DFT results

When rhombohedral Sn$_{2}$AsI (R$\bar{3}$m) (constrained to the Pb$_{2}$AsI lattice) is calculated with PBEsol (remark: without LO-TO splitting), the highest zone-center phonon frequency is 125 cm⁻¹.

We ran HSE06 on MoPt (Pmma) (-1% uniaxial strain along [001]) (remark: without LO-TO splitting) and found that its highest zone-center phonon frequency is 235 cm⁻¹.

When rhombohedral MgZn$_{4}$Se$_{2}$Te$_{3}$ (R3m) is calculated with HSE12 (remark: without LO-TO splitting), the highest zone-center phonon frequency is 305 cm⁻¹.

When cubic HfPdCu$_{4}$ (F$\bar{4}$3m) is calculated with PET-OMat-S (machine-learned potential) (remark: without LO-TO splitting), the highest zone-center phonon frequency is 342 cm⁻¹.

When trigonal Ba$_{5}$V$_{4}$O$_{15}$ (P$\bar{3}$m1) (constrained to the Ba$_{5}$Nb$_{4}$O$_{15}$ lattice) is calculated with r2SCAN (remark: without LO-TO splitting), the highest zone-center phonon frequency is 872 cm⁻¹.

We ran BEEF-vdW on cubic antiperovskite Ca3GeO (Pm-3m) (+0.75% uniaxial strain along [001]) (remark: without LO-TO splitting) and found that its highest zone-center phonon frequency is 321 cm⁻¹.

We ran PBEsol on theta-Al$_{2}$O$_{3}$ (remark: without LO-TO splitting) and found that its highest zone-center phonon frequency is 816 cm⁻¹. As measured, Al2O3 (corundum, R-3c) has a highest zone-centre phonon of 751 cm⁻¹ (ceramic, Raman backscattering).

We ran PBEsol on tetragonal LaPdIn$_{3}$ (I4mm) (remark: without LO-TO splitting) and found that its highest zone-center phonon frequency is 209 cm⁻¹.

When β-MoGe$_{2}$ (I4/mmm) (strained +4.5% in shear between [001] and [100]) is calculated with HSE06 (remark: without LO-TO splitting), the highest zone-center phonon frequency is 281 cm⁻¹.

We ran r2SCAN on orthorhombic Sr$_{2}$Ta$_{2}$O$_{7}$ (Cmcm) (at p = 10 GPa) (remark: without LO-TO splitting) and found that its highest zone-center phonon frequency is 938 cm⁻¹.

When NiGa2Se4 (I-4) is calculated with PET-OMat-S (machine-learned potential) (remark: without LO-TO splitting), the highest zone-center phonon frequency is 229 cm⁻¹.

We ran PBEsol on trigonal Ce$_{2}$O$_{2}$Se (P$\bar{3}$m1) (remark: without LO-TO splitting) and found that its highest zone-center phonon frequency is 360 cm⁻¹.

When monoclinic PbS (P2$_{1}$/m) (at p = 1.5 GPa) is calculated with PBEsol (remark: without LO-TO splitting), the highest zone-center phonon frequency is 255 cm⁻¹. Experimentally, PbS (Fm-3m) at ambient pressure has a highest zone-centre phonon of 65.04 cm⁻¹ (300 K, zone-centre TO phonon).

When tetragonal TiSiO$_{4}$ (I4$_{1}$/a) is calculated with HSE06 (remark: without LO-TO splitting), the highest zone-center phonon frequency is 919 cm⁻¹.

When tetragonal Li$_{2}$InAlSe$_{4}$ (I$\bar{4}$) is calculated with PET-MAD-S 1.6 (machine-learned potential) (remark: without LO-TO splitting), the highest zone-center phonon frequency is 361 cm⁻¹.

We ran PBEsol on VN (I41md) (remark: without LO-TO splitting) and found that its highest zone-center phonon frequency is 687 cm⁻¹.

When MoRuNi2 (I4/mmm) is calculated with PET-OMat-S (machine-learned potential) (remark: without LO-TO splitting), the highest zone-center phonon frequency is 226 cm⁻¹.

When orthorhombic NbPd$_{2}$ (Immm) is calculated with r2SCAN (remark: without LO-TO splitting), the highest zone-center phonon frequency is 195 cm⁻¹.

When cubic Sc$_{4}$PSe$_{3}$ (Pm$\bar{3}$m) is calculated with HSE03 (remark: without LO-TO splitting), the highest zone-center phonon frequency is 293 cm⁻¹.

When orthorhombic TaSi$_{2}$ (Fddd) (strained +4.5% in shear between [100] and [001]) is calculated with PBEsol (remark: without LO-TO splitting), the highest zone-center phonon frequency is 431 cm⁻¹.

We ran r2SCAN on monoclinic Rb$_{2}$SrCd$_{2}$S$_{4}$ (C2/m) (biaxial ε$_{∥}$ = +1%, (001) plane) (remark: without LO-TO splitting) and found that its highest zone-center phonon frequency is 292 cm⁻¹.

When orthorhombic Li$_{2}$CdGeSe$_{2}$Te$_{2}$ (Fmm2) is calculated with r2SCAN (remark: without LO-TO splitting), the highest zone-center phonon frequency is 362 cm⁻¹.

When rhombohedral Ga$_{7}$P$_{3}$As$_{2}$Sb$_{2}$ (R3m) is calculated with PET-OMat-S (machine-learned potential) (remark: without LO-TO splitting), the highest zone-center phonon frequency is 347 cm⁻¹.

We ran PBEsol on orthorhombic TiNbRh$_{2}$Pt$_{2}$Zn$_{2}$ (C222) (remark: without LO-TO splitting) and found that its highest zone-center phonon frequency is 278 cm⁻¹.

When rhombohedral Ba$_{2}$NF (R$\bar{3}$m) (at p = 8 GPa) is calculated with PBEsol (remark: without LO-TO splitting), the highest zone-center phonon frequency is 424 cm⁻¹.

We ran r2SCAN on rhombohedral GaAl$_{4}$P$_{3}$As$_{2}$ (R3m) (remark: without LO-TO splitting) and found that its highest zone-center phonon frequency is 462 cm⁻¹.

When orthorhombic CuGeO$_{3}$ (Pmma) (-1.5% axial strain along [010] at fixed cross-section) is calculated with CHGNet 0.3.0+D3(BJ) (machine-learned potential) (remark: not the ground state; without LO-TO splitting), the highest zone-center phonon frequency is 701 cm⁻¹. In experiments on unstrained CuGeO3 (orthorhombic, Pmma), the highest zone-centre phonon is 880 cm⁻¹ (powder, 300 K, FT-Raman spectroscopy).

When In2Ga5N4As3 (Cm) is calculated with MACE-MPA-0 (machine-learned potential) (remark: without LO-TO splitting), the highest zone-center phonon frequency is 451 cm⁻¹.

When tetragonal K$_{2}$ClBr (P4/mmm) is calculated with PBEsol (remark: without LO-TO splitting), the highest zone-center phonon frequency is 142 cm⁻¹.

We ran PET-OMat-S (machine-learned potential) on tetragonal LaRu$_{2}$Si$_{2}$N (I4/mmm) (-3% axial strain in the [110] direction) (remark: without LO-TO splitting) and found that its highest zone-center phonon frequency is 945 cm⁻¹.

We ran PBEsol on LaScO3 (P63/mmc) (remark: without LO-TO splitting) and found that its highest zone-center phonon frequency is 685 cm⁻¹.

When monoclinic Cu$_{2}$HgGeS$_{2}$Te$_{2}$ (C2) (biaxial ε$_{∥}$ = -1%, (010) plane) is calculated with PET-OMat-S (machine-learned potential) (remark: without LO-TO splitting), the highest zone-center phonon frequency is 317 cm⁻¹.